[DFT-PBE] Cd2SSe (space group R-3m): bulk modulus B = 66 GPa
[PET-OMat-S (machine-learned potential)] Heusler MnCo2Ga: bulk modulus B = 198 GPa
[PET-MAD-S 1.6 (machine-learned potential)] B3NP2 (space group P3m1): bulk modulus B = 203 GPa
[DFT-PBE] cubic perovskite BaNbO3 (space group Pm-3m): bulk modulus B = 169 GPa
[SevenNet-l3i5 (machine-learned potential)] ordered Ge0.7Sn0.3 (space group Imm2): bulk modulus B = 54 GPa
[PET-MAD-S 1.6+D3(BJ) (machine-learned potential)] SnSi6C7 (space group R3m): bulk modulus B = 198 GPa
[AM05] diamond (C): bulk modulus B = 436 GPa; vs experiment: bulk modulus = 442 GPa (diamond, ultrasonic measurement)
[DFT (LDA)] MgBe2P2 (space group P-3m1): bulk modulus B = 97 GPa
[PET-OMat-S (machine-learned potential)] Ge7C (space group P3m1): bulk modulus B = 66 GPa
[PET-OMat-S (machine-learned potential)] Ru2CoNiSi8 (space group Cm): bulk modulus B = 161 GPa
[DFT-PBE] LiRuZn2 (space group Fm-3m): bulk modulus B = 108 GPa
[DFT-PBEsol] SrAl2TiO6 (space group P4/mmm), on the lattice of SrAl2HfO6: bulk modulus B = 186 GPa
[EAM (force field)] Pd3Fe (space group Pm-3m), on the lattice of Co3Fe: bulk modulus B = 473 GPa; vs experiment: Pd3Fe (atomically ordered cubic (Cu3Au type), Pm-3m): bulk modulus = 183 GPa (high-pressure powder neutron diffraction)
[DFT-PBEsol] CsCl-type RuGa: bulk modulus B = 230 GPa
[RPBE] fcc Ti: bulk modulus B = 104 GPa; vs experiment: Ti (P63/mmc): bulk modulus = 105.1 GPa (isothermal)
[PET-OMAD-S (machine-learned potential)] ordered Al0.25In0.75N (space group Pm-3m), on the lattice of ScIn3N4: bulk modulus B = 155 GPa